We ran r2SCAN+rVV10 on At5BrTl6 (space group C2/m, no. 12) and found that its volume is 42 Å³/atom.
When Sr6Y2Al4O15 (space group C2) is calculated with DFT (r2SCAN), the distance to the next valence band is 0.00 eV.
We ran r2SCAN+U on O12Sr4Ta3V (space group Im-3m, no. 229) and found that its mean interband ε2 from 800 to 2500 nm is 3.8.
When SeICl (space group P1) is calculated with r2SCAN+rVV10, the electron density of states mass is 1.7 m_e, the effective density of conduction states at 300 K is 5.6e+19 per cm³, the distance to the next conduction band is 1.06 eV, the hole mass is 0.99 m_e, the hole density of states mass is 1.3 m_e and the effective density of valence states at 300 K is 3.6e+19 per cm³.
We ran DFT (r2SCAN) on CaNa2O7P2 (space group P-1, no. 2) and found that its nearest neighbours (P–O) is 1.52 Å, its nearest neighbours (Na–O) is 2.28 Å and its nearest neighbours (Ca–O) is 2.31 Å.
When Y2Au3Zn9 (space group Cmcm) is calculated with DFT (r2SCAN), the mean Bader charge (Y) is 1.70 e, the mean Bader charge (Au) is -1.24 e and the mean Bader charge (Zn) is 0.04 e.
When FeMgMnO4 (space group P4122, no. 91) is calculated with r2SCAN+U, the other spins edge below the valence band top is 0.68 eV and the other spins edge above the conduction band bottom is 2.25 eV.
When B2Pd8Sb (space group C2/m, no. 12) is calculated with DFT (r2SCAN), the energy of formation is -0.2 eV/atom.
When Bi2ScInO6 (space group R3) is calculated with hybrid DFT (HSE06), the computed band gap is 4.2 eV.
We ran DFT (r2SCAN) on Ir2LaZnZr (space group I-4m2, no. 119) and found that its mean Bader basin volume (La) is 21.2 Å³, its mean Bader basin volume (Zr) is 14.4 Å³, its mean Bader basin volume (Ir) is 26.0 Å³ and its mean Bader basin volume (Zn) is 15.0 Å³.
When MgMn2O12Sb4 (space group P1, no. 1) is calculated with r2SCAN+U shifted to the HSE06 gap, the refractive index at long wavelengths is 1.97, the electronic permittivity is 3.88, the refractive index at 589 nm is 2.03, the birefringence at long wavelengths is 0.093, the birefringence at 589 nm is 0.091 and the Abbe number is 19.
We ran r2SCAN+U on AgCrF6Zn (space group P-31c, no. 163) and found that its energy above hull is 23 meV/atom and its density is 4.57 g/cm³.
We ran DFT (r2SCAN) on AgPt2Y (space group P4/mmm, no. 123) and found that its resistivity times mean free path along worst axis is 33.7 ×10⁻¹⁶ Ω m².
When AcBa2O6Sb (space group C2/m, no. 12) is calculated with DFT (r2SCAN), the field gradient Vzz (Ba) is -5.79 ×10²¹ V/m², the field gradient's asymmetry (Ba) is 0.81, the quadrupole coupling size (Ba) is 33.0 MHz, the highest NQR line (Ba) is 18.2 MHz, the field gradient Vzz (Ac) is -11.8 ×10²¹ V/m² and the field gradient's asymmetry (Ac) is 0.51.
When AgGa2InLa (space group I-4m2, no. 119) is calculated with DFT (r2SCAN), the elastic constant (C11) is 131 GPa, the elastic constant (C12) is 41.8 GPa, the elastic constant (C13) is 52.7 GPa, the elastic constant (C33) is 136 GPa, the elastic constant (C44) is 57.5 GPa and the elastic constant (C66) is 42.2 GPa.
When Na5O6Pu (space group C2/m, no. 12) is calculated with hybrid DFT (HSE06), the computed band gap is 3.4 eV.
We ran DFT (r2SCAN) on BaGa2Ge2Sr (space group P63/mmc, no. 194) and found that its states at the Fermi level per eV per atom of its element (Ba 5d) is 0.89, its states at the Fermi level per eV per atom of its element (Sr 4d) is 0.55, its states at the Fermi level per eV per atom of its element (Ga 4s) is 0.034, its states at the Fermi level per eV per atom of its element (Ga 4p) is 0.33, its states at the Fermi level per eV per atom of its element (Ge 4s) is 0.018 and its states at the Fermi level per eV per atom of its element (Ge 4p) is 0.23.
When CaSi4Y (space group I-4m2, no. 119) is calculated with DFT (r2SCAN), the interband ε2 (3 eV) is 13 and the interband ε2 (5 eV) is 7.9.
When stannite Cu2MnS4Sn (space group I-42m, no. 121) is calculated with DFT (r2SCAN), the largest spin moment within a sphere is 4.15 μB. In the lab, it shows an ordered moment of 4.28 μB (single crystal, for Mn, 2 K, single-crystal neutron diffraction).
We ran DFT (r2SCAN) on Ga3PdSc3Si2 (space group P-62m, no. 189) and found that its interband ε2 (3 eV) is 19 and its interband ε2 (5 eV) is 9.1.
We ran DFT (r2SCAN) on CrPd5Zn2 (space group Pbam) and found that its net moment is 0.0 μB/atom.
We ran r2SCAN+rVV10 on C5H13N3O5 (space group P21, no. 4) and found that its electron density of states mass is 7.5 m_e, its effective density of conduction states at 300 K is 5.2e+20 per cm³, its distance to the next conduction band is 0.00 eV, its hole mass is 46 m_e, its hole density of states mass is 17 m_e and its effective density of valence states at 300 K is 1.7e+21 per cm³.
When Nb2O7PbRb2 (space group Imm2, no. 44) is calculated with hybrid DFT (HSE06), the computed least direct gap is 4.45 eV, the computed band gap with spin-orbit coupling is 3.83 eV and the computed least direct gap with spin-orbit coupling is 4.37 eV.
When FeGe2KO6 (space group C2/c, no. 15) is calculated with r2SCAN+U shifted to the HSE06 gap, the refractive index at long wavelengths is 1.85, the electronic permittivity is 3.41, the refractive index at 589 nm is 1.89, the birefringence at long wavelengths is 0.068, the birefringence at 589 nm is 0.080 and the Abbe number is 26.